Formula & Symmetry & Case & Method & Remark & Volume per atom [Å³ per atom] & experiment \\
\hline
Ge$_3$Si$_3$N$_8$ & C2, no. 5 & biaxially strained by -1.2% in the (010) plane & GGA-PBE & - & 10.5 & - \\
Ga$_2$Pb & Fd$\bar{3}$m, no. 227 & - & PET-OMat-S (machine-learned potential) & - & 23.9 & - \\
Co$_3$Mn & Pm$\bar{3}$m, no. 221 & - & GGA-PBEsol & doubtful & 10.0 & - \\
RuSi$_2$ & Fm$\bar{3}$m, no. 225 & - & r2SCAN+rVV10 & - & 14.9 & - \\
Pb$_2$Sb$_2$O$_5$ & P$\bar{3}$m1, no. 164 & - & LDA & - & 15.8 & - \\
SnO$_2$ (stannic oxide) & P3$_2$21, no. 154 & - & r²SCAN & - & 16.6 & SnO2 (P42/mnm): volume = 11.91 Å³/atom (diffraction) \\
Ta$_2$O$_5$ (tantalum(V) oxide) & Pbam, no. 55 & - & GGA-PBEsol & - & 17.4 & Ta2O5 (Pmmm): volume = 12.73 Å³/atom (diffraction) \\
Pb$_2$Ge$_5$Si$_5$ & Pm, no. 6 & - & MACE-MPA-0 (machine-learned potential) & - & 24.8 & - \\
ZnSiN$_2$ (zinc silicon nitride) & R3m, no. 160 & under 10 GPa pressure & CHGNet 0.3.0+D3(BJ) (machine-learned potential) & - & 10.0 & - \\
gamma-TiCu & P4/nmm & at 15 GPa & LDA & - & 12.3 & TiCu (P4/nmm) at ambient pressure: volume = 14.22 Å³/atom (diffraction) \\
Ag$_2$S (silver(I) sulfide) & Pn$\bar{3}$m, no. 224 & - & r²SCAN & - & 26.0 & Ag2S (P21/c): volume = 17.97 Å³/atom (diffraction) \\
In2AlSb3 & P-3m1 & - & SevenNet-l3i5 (machine-learned potential) & - & 27.4 & - \\
MnFe$_3$Ni$_4$ & P2/m, no. 10 & biaxially strained by -0.75% in the (001) plane & MEAM (force field) & - & 11.4 & - \\
NaLiNb2O6 & R3 & - & GGA-PBE & - & 12.4 & - \\
YAgSi & P$\bar{6}$2m, no. 189 & - & GGA-PBEsol & - & 19.3 & - \\
zinc blende SiGe & - & - & LDA & - & 20.6 & - \\
Al$_8$Se$_5$S$_3$ & Cm, no. 8 & - & PBE+D3(BJ) & - & 23.5 & - \\
WO3 & Pm-3m & +2.4% biaxial strain in the (001) plane & r²SCAN & - & 14.4 & unstrained WO3 (P21/c): volume = 13.24 Å³/atom (diffraction) \\
TaCo$_2$ & Fd$\bar{3}$m, no. 227 & biaxially strained by -0.5% in the (111) plane & GGA-PBEsol & - & 12.1 & unstrained TaCo2 (Fd-3m): volume = 12.59 Å³/atom (diffraction) \\
SnGeSi$_4$ & P3m1, no. 156 & - & GGA-PBE & - & 23.3 & - \\
Na$_3$LiS$_4$ & P3m1, no. 156 & biaxially strained by +2% in the (0001) plane & PET-OMat-S (machine-learned potential) & - & 21.9 & - \\
orthorhombic perovskite barium titanium oxide & - & - & GGA-PBE & - & 13.5 & volume = 12.85 Å³/atom (diffraction) \\
GaAlP$_2$ & P3m1, no. 156 & under 20 GPa pressure & MACE-MPA-0 (machine-learned potential) & - & 17.8 & - \\
GaAlAs$_2$ & P3m1, no. 156 & biaxially strained by -1% in the (0001) plane & GFN1-xTB (tight binding) & - & 22.5 & - \\
Zn$_2$C & Pnnm, no. 58 & - & GGA-PBEsol & - & 12.2 & - \\
In$_2$GaAlN$_4$ & P3m1, no. 156 & ordering with P3m1 symmetry, 20% of pairs unlike & GGA-PBEsol & - & 13.2 & - \\
Cs$_2$O (cesium monoxide) & Pnma, no. 62 & - & GGA-PBEsol & - & 29.9 & Cs2O (R-3m): volume = 33.10 Å³/atom (diffraction) \\
Fe$_3$Pt$_2$Co$_3$ & P$\bar{4}$m2, no. 115 & biaxially strained by -0.5% in the (001) plane & EAM (force field) & - & 11.9 & - \\
TaNbRu$_2$ & P4/mmm, no. 123 & biaxially strained by -1.2% in the (001) plane & PET-OMat-S (machine-learned potential) & - & 16.0 & - \\
Pb$_6$S$_5$Se & P$\bar{3}$m1, no. 164 & - & PET-OMat-S (machine-learned potential) & - & 27.5 & - \\
CdZn$_4$S$_5$ & I$\bar{4}$m2, no. 119 & - & GGA-PBE & - & 21.3 & - \\
Nb$_2$V$_2$CN$_3$ & Imm2, no. 44 & ε_[001] = -1.5%, uniaxial & PET-MAD-S 1.6 (machine-learned potential) & - & 9.8 & - \\